Formula, Space group, System, experimental value, Functional, Total magnetic moment per atom [μB per atom]
tetragonal KTiZr2O6, "P4/mmm, no. 123", -, -, LDA, 0.10
calcite-type vanadium(III) borate, -, magnetic ordering: ferromagnetic, "VBO3 (R-3c): saturation moment per atom = 0.362 μB (single crystal, static magnetisation)", rSCAN, 0.40
orthorhombic Mn6Pt5Cu, "Pmmm, no. 47", -, -, PBEsol, 2.13
tetragonal Lu2Fe2In, "P4/mbm, no. 127", -, -, PBE, 0.63
tetragonal GdPd2P2, "I4/mmm, no. 139", lattice parameters set to CaPd2P2 values, -, WC, 1.38
Cu2FeInF7, Imma, -, -, r2SCAN, 0.00
Sc6Cr2CN, Fm-3m, -, -, r2SCAN, 1.13
fcc cobalt metal, -, -0.5% [110] uniaxial strain, "unstrained Co (close-packed cubic, Fm-3m): saturation moment per atom = 1.7 μB", optB88-vdW, 1.59